Calculated properties

HSE03 predicts that 6H-CdI2 in P3m1 has a calculated widest gap near the Fermi level of 2.953 eV and a calculated gap between filled and empty levels of 2.953 eV. In the lab, CdI2 (P63mc) shows a band gap of 3.47 eV (an indirect gap, at an unstated temperature, from the absorption edge).
HSE03 predicts that KTaO3 in P4/mmm (under -1% of biaxial strain in the (001) plane) has a calculated widest gap near the Fermi level of 3.192 eV and a calculated gap between filled and empty levels of 3.192 eV. Experiment gives unstrained KTaO3 (perovskite, Pm-3m) a band gap of 3.6 eV.